Within DFT-LDA, TiPd$_{2}$ (space group I4/mmm) (+3% strain along [100], no Poisson relaxation) is found to have a calculated band gap of 0.00 eV.

C$_{18}$H$_{12}$As$_{4}$ (space group P$\bar{1}$) was studied in RS-DDH (remark: doubtful: the cells may differ in a second way, such as a distortion that only some of them made, so their differences needn't come from the stated change), where its calculated band gap equals 2.22 eV.

V$_{2}$B (space group I4/mcm) was studied in HSE, where its calculated band gap equals 0.00 eV.

Within PBE0, ordered In$_{0.5}$Ga$_{0.5}$BAs$_{2}$ (space group P1) is found to have a calculated band gap of 1.57 eV.

Within r²SCAN, K3AlF6 (space group Fm-3m) (+2% biaxial strain in the (001) plane) is found to have a calculated band gap of 7.22 eV.

PtV$_{2}$S$_{6}$ (space group C2/m) (uniaxial [010] strain of -1%) was studied in HSE06+D3(BJ), where its calculated band gap equals 0.00 eV.

Mn$_{2}$Co$_{3}$Si (space group P6$_{3}$/mmc) was studied in optB88-vdW, where its calculated band gap equals 0.00 eV.

VS2H (space group R3m) was studied in optB88-vdW, where its calculated band gap equals 0.91 eV.

C$_{8}$H$_{20}$AsLiO$_{4}$ (space group C2/c) (under 3 GPa pressure) was studied in mTASK, where its calculated band gap equals 2.04 eV.

Ca$_{2}$Al$_{2}$Te$_{5}$ (space group P$\bar{3}$m1) was studied in HSE06+D3(BJ), where its calculated band gap equals 1.09 eV.

Within HSE, TlGaTe$_{2}$ (space group Ama2) is found to have a calculated band gap of 1.38 eV. As measured, TlGaTe2 (I4/mcm) has a band gap of 0.84 eV (thermal gap from electrical transport).

Within HSE, W$_{3}$Te$_{4}$ (space group P6$_{3}$/m) is found to have a calculated band gap of 0.00 eV.

Within GGA-PBEsol, Ba$_{2}$YFe$_{3}$O$_{8}$ (space group P4/mmm) (ε$_{biax}$ = -1.5% in the (100) plane) is found to have a calculated band gap of 0.00 eV.

Sr2CaCl6 (space group Immm) was studied in r²SCAN0, where its calculated band gap equals 7.63 eV.

RhCo$_{3}$ (space group P$\bar{6}$m2) was studied in MS2, where its calculated band gap equals 0.00 eV.

Within DD-PBE0, KCN (space group Cc) (under 1 GPa pressure) is found to have a calculated band gap of 9.76 eV.

Mn$_{2}$S$_{3}$ (space group R$\bar{3}$c) was studied in DFT-LDA, where its calculated band gap equals 0.00 eV.

LiVRuSi (space group F-43m) (on the lattice of LiTaRuSi) was studied in r²SCAN0, where its calculated band gap equals 1.87 eV.

Sb4Ta2O11 (space group P-1) (+3% biaxial strain in the (001) plane) was studied in r²SCAN, where its calculated band gap equals 3.15 eV.

PbCd2SSe2 (space group Imm2) was studied in r²SCAN, where its calculated band gap equals 1.38 eV.

Nb$_{4}$Mn (space group I4/m) was studied in HSE, where its calculated band gap equals 0.00 eV.

Within DSH, ordered CdHf$_{0.5}$Ti$_{0.5}$O$_{3}$ (space group R3) (uniaxial [0001] strain of +3%) is found to have a calculated band gap of 5.22 eV.

Within optB88-vdW, WCu$_{5}$ (space group P$\bar{6}$2m) (using the WNi$_{5}$ cell parameters) is found to have a calculated band gap of 0.00 eV.

ordered SnCdSe$_{0.5}$Te$_{1.5}$ (space group R$\bar{3}$m) was studied in HSE, where its calculated band gap equals 0.00 eV.

AsTe (space group Fm$\bar{3}$m) (uniaxial [001] strain of +1%) was studied in GGA-PBEsol, where its calculated band gap equals 0.00 eV.

CaLaIn$_{4}$ (space group F$\bar{4}$3m) was studied in HSE, where its calculated band gap equals 0.00 eV.

Sc$_{5}$Ir$_{4}$Ga (space group P4/mmm) (using the Sc$_{5}$Co$_{4}$Ga cell parameters) was studied in r²SCAN, where its calculated band gap equals 0.00 eV.

Within GGA-PBEsol, In2SnGeS4 (space group P2/m) is found to have a calculated band gap of 0.00 eV.

Within DD-PBE0, LuBrClI (space group P-1) (on the lattice of LaBrClI) is found to have a calculated band gap of 4.22 eV.

Within r²SCAN, VTi$_{2}$Si$_{3}$C$_{6}$ (space group P3m1) is found to have a calculated band gap of 0.00 eV.

Within DFT-LDA, C18H10Cl2O2S2 (space group P-1) (+0.75% uniaxial strain along [100]) is found to have a calculated band gap of 1.26 eV. Measurements on unstrained C18H10Cl2O2S2 (P-1) find an optical gap of 2.08 eV (295 K, optical spectroscopy).

MgAg$_{2}$GeTe$_{4}$ (space group Fmm2) was studied in TPSS, where its calculated band gap equals 0.18 eV.